DFT results

Q: What does HSEsol give for kagome FeGe?
A: The computed VBM–CBM gap is 0.0 eV.
Experimentally, FeGe (P6/mmm) has a band gap of 0 eV (hexagonal kagome (CoSn type), metallic, no gap).

Q: What does DD-r2SCANH give for Cs2CdMgI2Br4 (I4/mmm, no. 139)?
A: The computed VBM–CBM gap is 3.4 eV.

Q: What does HSE06 give for Sr2NiCuSb2 (P-6m2, no. 187)?
A: The computed VBM–CBM gap is 0.0 eV.

Q: What does HISS give for Al3GaP2As2 (Amm2, no. 38) (+1.6% strain along the [100] axis, no transverse cell relaxation)?
A: The computed VBM–CBM gap is 2.2 eV.

Task: estimate the HSE06+D3(BJ) result for ordered Nb2Te0.25S0.75 (I4mm, no. 107).
Answer: computed VBM–CBM gap 0.0 eV

Q: What does evGW@r2SCAN give for Mg2Zn2SO3 (Cm)?
A: The computed VBM–CBM gap is 3.4 eV.

Q: What does HSE06 give for Sr3CaTe4 (Cmmm)?
A: The computed VBM–CBM gap is 2.4 eV.

Q: What does DD-PBE0 give for RbAg2H3 (Immm, no. 71)?
A: The computed VBM–CBM gap is 2.2 eV.

Task: estimate the HSE06 result for Rb2HCl (P4/mmm, no. 123).
Answer: computed VBM–CBM gap 4.3 eV

Q: What does HSE06 give for Ga2AlB3N2Sb4 (Cm, no. 8)?
A: The computed VBM–CBM gap is 0.0 eV.

Q: What does DD-RSH-CAM give for BaCdSn2Se4 (C2/m, no. 12)?
A: The computed VBM–CBM gap is 1.6 eV.

Task: estimate the LAK result for Cd2Hg2ZnS5 (R3m).
Answer: computed VBM–CBM gap 0.9 eV